{"formula": "BaAu4Ga4", "sg": "I4/m", "case": "no spin", "xc": "DFT-r2SCAN", "cell volume per atom [Å^3/atom]": 21.5}
{"formula": "CsPaF6", "sg": "Cmme, No. 67", "xc": "DFT-PBEsol", "cell volume per atom [Å^3/atom]": 19.5}
{"formula": "Ca2ZrBe4Si2", "sg": "P-3m1, No. 164", "case": "ISPIN = 1", "xc": "DFT-r2SCAN", "cell volume per atom [Å^3/atom]": 17.2}
{"formula": "BeMnAlO4", "sg": "Imma", "xc": "r2SCAN+U", "cell volume per atom [Å^3/atom]": 8.7}
{"formula": "Cs2KCd3P3", "sg": "P4/nmm, No. 129", "xc": "DFT-r2SCAN", "cell volume per atom [Å^3/atom]": 28.9}
{"formula": "ScTiO3", "sg": "R-3", "xc": "DFT-r2SCAN", "cell volume per atom [Å^3/atom]": 11.1}
{"formula": "ScNb2Ga2", "sg": "P4/nmm, No. 129", "xc": "DFT-PBE", "cell volume per atom [Å^3/atom]": 18.4}
{"formula": "CaMn4Fe3O12", "sg": "Im-3", "xc": "r2SCAN+U", "cell volume per atom [Å^3/atom]": 9.9}
{"formula": "PdAuSn2", "sg": "P-3m1, No. 164", "xc": "DFT-r2SCAN", "cell volume per atom [Å^3/atom]": 21.3}
{"formula": "Sc8Rh7", "sg": "Pm-3m", "xc": "DFT-r2SCAN", "cell volume per atom [Å^3/atom]": 17.6}
{"formula": "Sr5Mn5Zn4Ge10", "sg": "I-4, No. 82", "xc": "DFT-r2SCAN", "cell volume per atom [Å^3/atom]": 21.0}
{"formula": "Rh2ZrIn", "sg": "Fm-3m, No. 225", "xc": "DFT-r2SCAN", "cell volume per atom [Å^3/atom]": 16.9}
{"formula": "Ag2Sn2Te3", "sg": "R-3m, No. 166", "xc": "r2SCAN+rVV10", "cell volume per atom [Å^3/atom]": 28.4}
{"formula": "Fe4CoIr3", "sg": "Im-3m", "xc": "DFT-r2SCAN", "cell volume per atom [Å^3/atom]": 13.2}
{"formula": "K2TcI6", "sg": "P21/c", "xc": "DFT-r2SCAN", "cell volume per atom [Å^3/atom]": 40.5, "experiment": "volume 38.60 Å³/atom (diffraction)"}
{"formula": "LuHfSbO6", "sg": "P2, No. 3", "xc": "r2SCANh", "cell volume per atom [Å^3/atom]": 11.6}
{"formula": "Mo2SiS6", "sg": "Aem2, No. 39", "xc": "r2SCAN+rVV10", "cell volume per atom [Å^3/atom]": 22.8}
{"formula": "Nb9Rh", "sg": "P4/mmm, No. 123", "xc": "DFT-PBE", "cell volume per atom [Å^3/atom]": 17.7}
{"formula": "Na2FeCl4", "sg": "Pbam, No. 55", "xc": "DFT-r2SCAN", "cell volume per atom [Å^3/atom]": 21.8}
{"formula": "LuHfNi2P2", "sg": "P6_3/mmc, No. 194", "xc": "DFT-r2SCAN", "cell volume per atom [Å^3/atom]": 15.1}
{"formula": "kesterite-type Cu2ZnSiS4", "xc": "DFT-HSE06", "cell volume per atom [Å^3/atom]": 18.3, "experiment": "Cu2ZnSiS4 (Pmn21): volume 18.26 Å³/atom (296 K, diffraction)"}
{"formula": "Fr2ZrAs2", "sg": "Cmc2_1, No. 36", "xc": "r2SCAN+rVV10", "cell volume per atom [Å^3/atom]": 40.0}
{"formula": "CH3O2N3S", "sg": "P-1", "xc": "r2SCAN+D4", "cell volume per atom [Å^3/atom]": 11.2, "experiment": "volume 11.45 Å³/atom (120 K, diffraction)"}
{"formula": "Li4VCl6F", "sg": "F-43m, No. 216", "xc": "r2SCAN+U", "cell volume per atom [Å^3/atom]": 21.5}